Calculated properties

## Sc3Bi2Se (space group P63/mmc), (10-12) surface
r²SCAN+rVV10 results
surface energy: 1.03 J/m²

## Th5GeSe4 (space group Immm)
r²SCAN+rVV10 results
magnetic moment: 0.00 μB per atom

## Cs2In7Sb (space group P4mm), wavelength: 633, thickness: 10
r²SCAN+rVV10 results
yellowness b*: 1
chroma C*: 4
share of sunlight that a flat surface absorbs: 44 %
transmittance of daylight through a film 10 nm thick: 25 %
width of the hyperbolic range of photon energy: 0.00 eV
contrast of the reflectance between polarisations at 633 nm: 6 points

## GaZrSe (space group P4/nmm)
HSE06 results
calculated band gap: 0.00 eV

## half-Heusler ScNiSb
r²SCAN+rVV10 results
formation energy: -0.98 eV per atom

## LiEu3O4 (space group Pnma)
r²SCAN results
volume: 14.2 Å³ per atom
measured: volume 14.51 Å³/atom (diffraction)

## half-Heusler ZrRuSb
r²SCAN results
density: 8.29 g/cm³
energy above competing phases: 60 meV/atom
cohesive energy: 5.51 eV/atom
states at Fermi level: 1.32 per eV per atom

## MnNiRhSn (space group F-43m)
r²SCAN results
density: 9.49 g/cm³
energy above competing phases: 54 meV/atom
cohesive energy: 4.49 eV/atom
states at Fermi level: 0.84 per eV per atom

## Na2SrMnV2O8 (space group P2_1/c)
r²SCAN+U results
density: 3.78 g/cm³
energy above competing phases: -14 meV/atom

## TmMn2O5 (space group Pbam)
r²SCAN+U results
remark: 4f moments left out
magnetic moment: 0.00 μB per atom

## Sn2Nb2O7 (space group C2/m)
r²SCANh results
calculated least direct gap: 2.74 eV
calculated band gap with spin-orbit coupling: 2.52 eV
density: 5.69 g/cm³
energy above competing phases: 110 meV/atom
measured: Sn2Nb2O7 (pyrochlore, Fd-3m): band gap 2.4 eV

## MgHg2Cd2Se5 (1 0 -1) (space group C2)
r²SCAN+rVV10 results
ionization energy: 5.79 eV

## stannite CZTS (1 1 0)
r²SCAN+rVV10 results
remark: may be polar
surface energy: 0.71 J/m²

## ScSe3 (space group Cmcm)
r²SCAN+D4 results
exfoliation energy: 21.1 meV/Å²
exfoliation energy without the dispersion term: 5.85 meV/Å²

## VIr2 (space group I4_1/amd)
r²SCAN results
spin polarisation of the current, negative for the minority spin: 14 %
lowest plasma frequency of any direction: 3.25 eV
highest plasma frequency of any direction: 4.34 eV
resistivity times mean free path: 12.7 10⁻¹⁶ Ω m²
resistivity times mean free path, along the best axis: 11.2 10⁻¹⁶ Ω m²
resistivity times mean free path, along the worst axis: 17.3 10⁻¹⁶ Ω m²

## BaAg2SnS4 (space group I222)
r²SCAN+rVV10 results
density: 5.04 g/cm³
energy above competing phases: -31 meV/atom
cohesive energy: 3.97 eV/atom
measured: density 4.99 g/cm³ (orthorhombic, single crystal, X-ray density)

## BiInSe3 (space group R3m)
r²SCAN results
bulk modulus: 23 GPa

## LaCu2In (space group Fm-3m), compare: mixture
RPBE results
band gap in RPBE: 0.00 eV

## SrCaSmBiO6 (space group P-1)
HSE06 results
remark: 4f levels left out
calculated least direct gap: 3.87 eV

## Ho2Al3 (1 3 1) (space group Fdd2)
r²SCAN results
surface energy: 1.37 J/m²

## Zn(N3)2 (space group P21/c)
r²SCAN+rVV10 results
magnetic moment: 0.00 μB per atom

## Tl3SbS3 (space group R3m)
r²SCAN results
calculated band gap: 1.78 eV
measured: band gap 1.8 eV

## PbSnTeSe (space group R3m)
HSEsol results
formation energy: -0.42 eV per atom

## Ag4CuIr3(SO4)8 (space group P-1)
r²SCAN results
remark: the magnetic order is undecided
largest atomic moment: 0.73 μB
magnetisation: 0.04 T
size of the spin polarisation at Fermi level: 95 %
lead of parallel spins over the best other order: 0.0 meV per magnetic atom

## SmCo4Sn6 (0 0 1) (space group I-42m)
RPBE results
adsorption energy of H by RPBE: -0.52 eV
adsorption energy of OH by RPBE: -0.54 eV
adsorption energy of H less that of OH by RPBE: 0.02 eV

## Sc2OsCd (space group Fm-3m)
r²SCAN results
magnetic moment: 0.00 μB per atom

## CaRhSn2 (space group Cmcm), neutral Ca vacancy, Ca-rich
r²SCAN results
formation energy: 2.58 eV

## La2Ni3 (space group Cmce)
r²SCAN+rVV10 results
formation energy: -0.27 eV per atom

## CaMg3O4 (space group Pm-3m)
HSE06 results
calculated band gap: 5.35 eV

## SrIr2In5 (space group Immm)
r²SCAN results
formation energy: -0.39 eV per atom

## Mg3HgTe4 (space group P-43m)
the study of doping limits (r²SCAN+rVV10, against HSE06's band edges) results
n-type doping limit below the conduction-band bottom: 0.03 eV
p-type doping limit above the valence-band top: 0.36 eV

## tetragonal thallium indium diselenide
r²SCAN+rVV10 results
density: 7.11 g/cm³
energy above competing phases: -41 meV/atom
cohesive energy: 3.27 eV/atom
measured: density 7.18 g/cm³ (tetragonal, single crystal, 293 K)